DFT results

FeCo6Pt7 (C2/m) | PBEsol | lattice constant a 8.251 Å | lattice constant b 3.761 Å | lattice constant c 11.87 Å | density 16.21 g/cm³ | mean distance to the nearest neighbour 2.622 Å | β of the conventional cell 99.08 °
DyCoAl2 (Cmcm) | PBEsol | lattice constant a 4.032 Å | lattice constant b 9.514 Å | lattice constant c 7.046 Å | density 6.769 g/cm³ | mean distance to the nearest neighbour 2.508 Å
H1 Ni1 S2 (#31) | r2SCAN+rVV10 | lattice constant a 3.289 Å | lattice constant b 7.207 Å | lattice constant c 4.841 Å | density 3.584 g/cm³ | mean distance to the nearest neighbour 1.789 Å
C8H20AsLiO4 (#15), at 6 GPa | r2SCAN+D3(BJ) | lattice constant a 11.71 Å | lattice constant b 7.222 Å | lattice constant c 11.05 Å | density 1.866 g/cm³ | mean distance to the nearest neighbour 1.193 Å | shortest distance from C to its first shell of neighbours 1.083 Å
Ir5 W1 (#38), -2.4% (100) biaxial strain | r²SCAN | lattice constant a 4.472 Å | lattice constant b 2.692 Å | lattice constant c 14.01 Å | density 22.55 g/cm³ | mean distance to the nearest neighbour 2.679 Å | shortest distance from W to its first shell of neighbours 2.662 Å
C1 F1 I3 (#62), at 4.5 GPa | r2SCAN+D3(BJ) | lattice constant a 7.946 Å | lattice constant b 9.959 Å | lattice constant c 6.466 Å | density 5.345 g/cm³ | mean distance to the nearest neighbour 1.830 Å
O1 Sr1 Te1 Zn1 (#186) | PBEsol | lattice constant a 4.153 Å | lattice constant c 12.28 Å | density 5.371 g/cm³ | mean distance to the nearest neighbour 2.224 Å
Cu1 P2 Zr1 (#129), at 3 GPa | r²SCAN | lattice constant a 3.573 Å | lattice constant c 9.253 Å | density 6.091 g/cm³ | mean distance to the nearest neighbour 2.501 Å | shortest distance from Cu to its first shell of neighbours 2.392 Å | longest distance from Cu to its first shell of neighbours 2.527 Å
Ca1 Cu2 O3 (#59), +3% [100] uniaxial strain | r²SCAN | lattice constant a 4.196 Å | lattice constant b 9.861 Å | lattice constant c 3.561 Å | density 4.849 g/cm³ | mean distance to the nearest neighbour 1.920 Å | shortest distance from Cu to its first shell of neighbours 1.847 Å; vs experiment: Ca1 Cu2 O3 (orthorhombic buckled two-leg ladder, Pmmn): a = 9.949 Å (10 K, Pmmn setting, neutron powder diffraction, on the paper's own axes)
DyPtSb (I-4m2), +1% uniaxial strain along [001] | PBEsol | lattice constant a 4.606 Å | lattice constant c 6.623 Å | density 11.33 g/cm³ | mean distance to the nearest neighbour 2.837 Å | shortest distance from Pt to its first shell of neighbours 2.837 Å | longest distance from Pt to its first shell of neighbours 2.837 Å
Ir4 Ni1 Rh5 (#123), -1.5% [001] uniaxial strain | r²SCAN | lattice constant a 2.714 Å | lattice constant c 18.45 Å | density 16.39 g/cm³ | mean distance to the nearest neighbour 2.648 Å | shortest distance from Ni to its first shell of neighbours 2.549 Å | longest distance from Ni to its first shell of neighbours 2.714 Å
Au1 Cu1 Rb2 Te2 (#12) | HSE06 | lattice constant a 16.34 Å | lattice constant b 5.448 Å | lattice constant c 5.456 Å | density 4.696 g/cm³ | mean distance to the nearest neighbour 2.918 Å | β of the conventional cell 90.11 °
In3GaAs3P (P4/mmm), -1.2% biaxial strain in the (001) plane | r²SCAN | lattice constant a 3.889 Å | lattice constant c 11.17 Å | density 6.584 g/cm³ | mean distance to the nearest neighbour 2.719 Å | shortest distance from As to its first shell of neighbours 2.672 Å | longest distance from As to its first shell of neighbours 2.913 Å
coesite (silicon dioxide) (#15), -1.6% (010) biaxial strain | HSE06 | lattice constant a 7.077 Å | lattice constant b 12.52 Å | lattice constant c 7.064 Å | density 2.943 g/cm³ | mean distance to the nearest neighbour 1.605 Å | shortest distance from Si to its first shell of neighbours 1.597 Å; vs experiment: SiO2 (coesite, C2/c): a = 7.143, c = 12.36 Å (296 K, monoclinic setting with gamma = 120 deg, X-ray diffraction, on the paper's own axes); unstrained SiO2 (α tridymite, C2/c): density = 2270 kg/m³, or 2.27 g/cm³
S4 Se2 V1 W2 (#156), (0001)-layered antiferromagnetic order | rev-vdW-DF2 | lattice constant a 3.206 Å | lattice constant c 19.32 Å | density 6.803 g/cm³ | mean distance to the nearest neighbour 2.438 Å
Al4P2AsSb (P3m1) | r²SCAN | lattice constant a 4.016 Å | lattice constant c 13.26 Å | density 3.285 g/cm³ | mean distance to the nearest neighbour 2.430 Å